DFT results

As measured, Bi2MnSr (I4/mmm) at ambient pressure has a volume of 30.32 Å³/atom (diffraction). PBEsol predicts that Bi2MnSr in I-4m2 (at 3 GPa) has a mean atomic volume of 26.5 Å3/atom.
PBEsol predicts that BiNaS2 in R-3m has a mean atomic volume of 23.4 Å3/atom.
r²SCAN gives Cu9NiPt2 in Cmmm (+1.5% biaxial strain in the (001) plane) an average DOS within approximately ±0.4 eV of the Fermi level of 0.542 states/eV per atom, an E_strained − E_unstrained of 1.870 meV atom⁻¹ and a mean biaxial stress (tension positive) of 1.584 GPa.
PBEsol predicts that Cu2SiSe3 in P2_1/c has a conduction-band effective mass of 0.12 m₀.
MS2 predicts that TaK2Br6 in Fm-3m (+1.5% biaxial strain in the (001) plane) has an average DOS within approximately ±0.2 eV of the Fermi level of 1.016 states/eV per atom.
r²SCAN gives MnPbBa2O6 in P-3m1 (spins up-up-down) a total magnetic moment per atom of 0.10 μB/atom.
Stillinger-Weber (force field) gives HgCd3SeS3 in Ima2 a bulk modulus B of 60 GPa.
LDA gives AlB2-type CrB2 (+3% biaxial strain in the (0001) plane, other dimensions held) a lowest optical-branch frequency at the BZ center (negative for an imaginary mode) of 387.1 cm-1.
MACE-MPA-0 (machine-learned potential) gives MnBa2SO6 in P4/mmm (remark: not the ground state) a lowest optical-branch frequency at the BZ center (negative for an imaginary mode) of -724.7 cm-1.
LDA gives CuAg6 in R-3 a bulk modulus B of 143 GPa.
PET-OMat-S (machine-learned potential) gives Na2InAlSe4 in I-4 a Voigt–Reuss–Hill shear modulus of 9.60 GPa, a polycrystalline Young's modulus (Hill) of 25.79 GPa, a C11 of 49.51 GPa, a C12 of 22.25 GPa, a C13 of 24.43 GPa and a C33 of 25.10 GPa.
Measurements on unstrained Bi2Ge3O9 (P63/m) find a volume of 14.86 Å³/atom (diffraction). r2SCAN+D3(BJ) predicts that Bi2Ge3O9 in P63/m (-1.2% biaxial strain in the (11-20) plane) has a mean atomic volume of 14.5 Å3/atom.
r²SCAN gives PbNiBr6 in R-3 a bulk modulus B of 27 GPa.
MACE-MPA-0 (machine-learned potential) predicts that Al5Ir2Ti in I4/mmm has a lowest optical-branch frequency at the BZ center (negative for an imaginary mode) of 91.00 cm-1.
r²SCAN predicts that GaIn2Zn2Ge in P1 (-1.6% biaxial strain in the (001) plane) has an average DOS within approximately ±0.2 eV of the Fermi level of 0.317 states/eV per atom, an E_strained − E_unstrained of 3.937 meV atom⁻¹ and a mean biaxial stress (tension positive) of -1.988 GPa.
r²SCAN predicts that Zn3HgS3Te in R3m (-0.8% biaxial strain in the (0001) plane) has an E_strained − E_unstrained of 1.130 meV atom⁻¹ and a mean biaxial stress (tension positive) of -0.945 GPa.
PBEsol predicts that Sn4LiNaCl10 in I422 (at 4 GPa) has a mean atomic volume of 21.6 Å3/atom.
As measured, Pd3Np (Pm-3m) has an ordered moment of 2 μB (for Np, 4.2 K). r²SCAN predicts that AuCu3-type Pd3Np has an average DOS within approximately ±0.4 eV of the Fermi level of 0.739 states/eV per atom and a max. atomic spin moment m_s of 3.216 μB.
r²SCAN predicts that ScSe2 in Pmmn has a theoretical density of 5.496 g cm⁻³, a lattice parameter c of 7.904 Å and a mean Sc-site bond distance (CN = 9) of 2.896 Å.
SevenNet-0 (machine-learned potential) predicts that Ni5Pt in P-62m has a C44 of 59.75 GPa, a ν_H of 0.366, a longitudinal wave speed c_L in a polycrystal of 5.162 km/s, a polycrystalline transverse sound velocity of 2.374 km/s and a Debye temperature (elastic) of 350.9 K.
r²SCAN gives AlPt2Ca2 in Immm (-0.75% uniaxial strain along [001]) an average DOS within approximately ±0.2 eV of the Fermi level of 0.380 states/eV per atom, an E_strained − E_unstrained of 0.357 meV atom⁻¹ and a uniaxial stress σ (positive in tension) of -0.702 GPa.
PBEsol gives Cu2PbBaSe2F2 in P4mm a median photon energy of the optical transitions of 4.048 eV.
PBEsol predicts that AlScLu2O6 in C2/m (+3% uniaxial strain along [010]) (remark: without LO-TO splitting) has an ω_max(Γ) of 695 cm-1.
MACE-MPA-0 (machine-learned potential) predicts that RhSbS in Pmn2_1 (-0.75% uniaxial strain along [100]) has an E_strained − E_unstrained of 0.366 meV atom⁻¹ and a uniaxial stress σ (positive in tension) of -0.792 GPa.
r²SCAN gives VNb8 in I4/mmm an a of 9.813 Å, a lattice parameter c of 3.270 Å, a theoretical density of 8.375 g cm⁻³, a mean nearest-neighbour distance of 2.794 Å, a shortest center-to-vertex distance in the Nb coordination polyhedron of 2.775 Å and a largest Nb–ligand distance in the first coordination shell of 3.322 Å.
PBEsol+SOC predicts that Pd3Rh in Pmmn (remark: doubtful) has an average DOS within approximately ±0.2 eV of the Fermi level of 2.287 states/eV per atom and a max. atomic spin moment m_s of 0.003 μB.
r²SCAN gives CsRb4I5 in Immm a Voigt–Reuss–Hill shear modulus of 5.22 GPa, a polycrystalline Young's modulus (Hill) of 13.47 GPa, a ν_H of 0.289, a longitudinal wave speed c_L in a polycrystal of 2.240 km/s and a polycrystalline transverse sound velocity of 1.219 km/s.
SevenNet-0 (machine-learned potential) gives Hf4Sb2AsP in P-3m1 a heat of formation of -0.89 eV/atom.
LDA predicts that Cd2MgS2Se in I4mm (remark: doubtful: it includes the strain energy of another functional's geometry) has a heat of formation of -0.89 eV/atom.
r2SCAN+rVV10 predicts that Sc4ZrFe5 in P4/mmm (at 4 GPa) (remark: doubtful) has a mean atomic volume of 16.1 Å3/atom.
LDA gives Y2Si2Se7 in C2/m (remark: doubtful: the gap is so narrow that the bands may be inverted) a conduction-band effective mass of 0.30 m₀.
LDA gives Al4CoMnO8 in F-43m (remark: not the ground state) a max. atomic spin moment m_s of 3.821 μB.